MACE-MPA-0 (machine-learned potential) run on MgCo3O4 [Amm2] (remark: not the ground state) finished: average volume per atom = 12.8 Å3/atom
PBEsol run on kappa-phase Hf9W4S finished: average volume per atom = 19.3 Å3/atom
PBEsol run on HfTa3C4 [C2/m], (100)-plane biaxial strain: -2% finished: average volume per atom = 10.9 Å3/atom
PBE run on rhombohedral Sb [R-3m], -1% uniaxial strain along [11-20] finished: average volume per atom = 32.6 Å3/atom; vs experiment: unstrained Sb (R-3m): volume 29.99 Å³/atom (78 K, diffraction)
PBEsol run on 2H-GaP, -2.4% [0001] uniaxial strain finished: average volume per atom = 19.7 Å3/atom; vs experiment: unstrained GaP (F-43m): volume 20.24 Å³/atom (diffraction)
PBE run on Fe2Co7Mn [P3m1] (remark: doubtful) finished: average volume per atom = 10.9 Å3/atom
PBEsol run on ZrSi4C5 [P3m1] finished: average volume per atom = 11.4 Å3/atom
GFN1-xTB (tight binding) run on ordered W0.5Mo0.5S1.75Te0.25 [P3m1], (0001)-plane biaxial strain: +2.25% finished: average volume per atom = 18.1 Å3/atom
PBE run on wurtzite InP [P63mc], at 0.5 GPa finished: average volume per atom = 26.3 Å3/atom; vs experiment: InP (F-43m) at ambient pressure: volume 25.41 Å³/atom (diffraction)
PBE run on In4NPAs2 [P1], P1 order with 58% unlike pairs (remark: doubtful: it relaxed to a cell whose proportions differ from the given one's by over 8%) finished: average volume per atom = 24.9 Å3/atom
PBEsol run on WO3 [P4/nmm], -2% biaxial strain in the (001) plane finished: average volume per atom = 13.7 Å3/atom; vs experiment: unstrained WO3 (P4/nmm): volume 13.83 Å³/atom (diffraction)
PET-MAD-S 1.6 (machine-learned potential) run on Sr2HfRuO6 [P4/mbm], +2% biaxial strain in the (001) plane finished: average volume per atom = 13.2 Å3/atom
PW91 run on ScAl3N4 [Pm-3m], at 4 GPa finished: average volume per atom = 9.2 Å3/atom
LDA run on wurtzite AlAs [P63mc], (0001)-plane biaxial strain: +1.5% finished: average volume per atom = 23.0 Å3/atom; vs experiment: unstrained AlAs (F-43m): volume 22.67 Å³/atom (diffraction)
PBE+D3 run on ordered AlAs0.5Sb0.5 [P-4m2] finished: average volume per atom = 26.3 Å3/atom
PBE run on Sc2CS [P3m1], (0001)-plane biaxial strain: -0.75% finished: average volume per atom = 19.9 Å3/atom
PET-OMat-S (machine-learned potential) run on CrTiCN [P4/mmm], -2% [100] uniaxial strain (remark: not the ground state) finished: average volume per atom = 9.4 Å3/atom
PBE run on TiGa3O6 [R3] finished: average volume per atom = 10.4 Å3/atom
SevenNet-0 (machine-learned potential) run on TiSiP2O [Cc] finished: average volume per atom = 18.6 Å3/atom
PET-OMat-S (machine-learned potential) run on Ag2NiSn [Pmn21], (010)-plane biaxial strain: -1.6% finished: average volume per atom = 16.9 Å3/atom
SevenNet-l3i5 (machine-learned potential) run on NiFe [Pm-3m] finished: average volume per atom = 11.3 Å3/atom; vs experiment: NiFe (P4/mmm): volume 11.49 Å³/atom (diffraction)
MACE-MPA-0 (machine-learned potential) run on Ag3Cd [P63/mmc], -1.5% [0001] uniaxial strain finished: average volume per atom = 18.6 Å3/atom
PET-MAD-S 1.6 (machine-learned potential) run on cubic Ag2O [Pn-3m], +0.75% [110] uniaxial strain finished: average volume per atom = 18.0 Å3/atom; vs experiment: unstrained Ag2O (Pn-3m): volume 17.50 Å³/atom (diffraction)
SevenNet-l3i5 (machine-learned potential) run on NaGe [I41/acd] finished: average volume per atom = 31.0 Å3/atom
LDA run on Mo3Mn3IrPt [Pm], (001)-plane biaxial strain: +3% finished: average volume per atom = 13.6 Å3/atom
LDA run on Sc2InN3 [P-3m1] finished: average volume per atom = 11.4 Å3/atom
MACE-MPA-0 (machine-learned potential) run on NiCuAl2 [P4/mmm] finished: average volume per atom = 12.5 Å3/atom
PBEsol run on orthorhombic LaScO3 [Pnma], -2% biaxial strain in the (001) plane finished: average volume per atom = 12.8 Å3/atom; vs experiment: unstrained LaScO3 (Pnma): volume 13.31 Å³/atom (diffraction)
rev-vdW-DF2 run on GeBiSbTe4 [R3m], +0.8% [1-100] uniaxial strain finished: average volume per atom = 31.0 Å3/atom
PET-OMat-S (machine-learned potential) run on marcasite-type RuSb2, (100)-plane biaxial strain: +0.75% finished: average volume per atom = 22.0 Å3/atom; vs experiment: unstrained RuSb2 (Pnnm): volume 21.05 Å³/atom (diffraction)
MACE-MPA-0 (machine-learned potential) run on double perovskite Cs2NaBiBr6 finished: average volume per atom = 39.4 Å3/atom
PBE+D3(BJ) run on NbWMo2S8 [P3m1], (0001)-plane biaxial strain: +0.75% finished: average volume per atom = 17.8 Å3/atom